Simulation summary

| crystal | symmetry | case | expt. | method | remark | work function Φ [eV] |
|---|---|---|---|---|---|---|
| D022 tantalum trialuminide (100) | - | 7.7 Å thick | TaAl3 (phase not stated): work function 3 eV (1500 K, approximate) | rev-vdW-DF2 | - | 4.55 |
| indium | - | slab cut parallel to the (001) plane, about 7 Å thick, with iron in place of the outermost indium | - | optB86b-vdW | - | 4.43 |
| GaTi2Si (010) | Pmc21 | 15.3 Å thick | - | DFT (PBE) | - | 4.21 |
| tungsten mononitride (10-10) | P63mc | 10.1 Å thick | WN (phase not stated): work function 5 eV | DFT (LDA) | - | 5.24 |
| omega-phase titanium (0001) | - | 9.3 Å thick | Ti (P63/mmc): work function 4.45 eV ((0001) face) | DFT (PBE) | - | 3.35 |
| CrW2NbP2 (110) | P4mm | 4.5 Å thick | - | DFT (r2SCAN) | doubtful | 4.63 |
| WGeSi (100) | I4mm | 8.2 Å thick | - | WC | - | 4.73 |
| NiPtGe2 (010) | Pmc21 | 17.8 Å thick | - | DFT (LDA) | - | 4.99 |